GeSi₉ (R3m), uniaxially strained by -1% along [1-100] | GFN1-xTB (tight binding) (remark: doubtful: the gap is so narrow that the bands may be inverted) | mh* (harmonic average over directions) 0.295 mₑ
GaAl2N3 (C222), at 7.5 GPa | DFT (r2SCAN) | mh* (harmonic average over directions) 0.652 mₑ
gallium aluminum selenide (GaAlSe₃) (Cm) | DFT (PBEsol) | mh* (harmonic average over directions) 0.758 mₑ
LiGaGe-type LiZnSb | PBE+D3 (remark: doubtful: the gap is so narrow that the bands may be inverted) | mh* (harmonic average over directions) 0.116 mₑ
PbGe3Se4 (Pm), -1.5% biaxial strain in the (001) plane | r2SCAN+rVV10 | mh* (harmonic average over directions) 0.421 mₑ | energy relative to the unstrained structure 3.504 meV per atom | mean in-plane stress σ∥ (positive = tensile) -1.436 GPa
HfGe₅N₈ (I-4) | TASK | mh* (harmonic average over directions) 1.205 mₑ
La₃BiO₄Cl₄ (I4mm) | DFT (PBE) | mh* (harmonic average over directions) 2.204 mₑ
tungsten molybdenum oxide (WMoO₆) (P2₁), uniaxially strained by +0.75% along [100] | DFT (PBEsol) (remark: doubtful: the cells may differ in a second way, such as a distortion that only some of them made, so their differences needn't come from the stated change) | mh* (harmonic average over directions) 1.647 mₑ | energy relative to the unstrained structure 0.174 meV per atom
GeSi₂O₆ (C222), uniaxially strained by +1% along [100] | GLLB-SC (remark: doubtful) | mh* (harmonic average over directions) 2.978 mₑ
cadmoselite (CdSe) | DFT (r2SCAN) | mh* (harmonic average over directions) 0.268 mₑ | G_Hill 15.08 GPa | isotropic Young's modulus in the Voigt–Reuss–Hill (VRH) scheme 41.24 GPa | second-order elastic constant C11 72.94 GPa | second-order elastic constant C12 44.41 GPa; vs measured: hole mass 0.6 m_e (density-of-states), shear modulus 15.29 GPa (polycrystal, 295 K, from pulse-echo speeds of sound), Young's modulus 41 GPa (polycrystal, 298 K), C11 74 GPa (single crystal, 298 K), C12 45.2 GPa (hexagonal, point group 6mm, single crystal)
demicheleite-(Br) (BiSBr), uniaxially strained by +2.4% along [010] | DFT (LDA) | mh* (harmonic average over directions) 1.115 mₑ
lithium hafnium oxide (Li₈HfO₆) (R-3) | DFT (PBEsol) | mh* (harmonic average over directions) 1.267 mₑ
ScAlN2 (Cm), -1% biaxial strain in the (010) plane | SCAN | mh* (harmonic average over directions) 2.767 mₑ
wurtzite LiI, -2.25% biaxial strain parallel to (0001), zero out-of-plane strain | GLLB-SC | mh* (harmonic average over directions) 0.984 mₑ
Al2AsP (P3m1) | rSCAN | mh* (harmonic average over directions) 0.381 mₑ
barium lead tungsten oxide (Ba₂PbWO₆) (I4/m) | RPBE | mh* (harmonic average over directions) 0.423 mₑ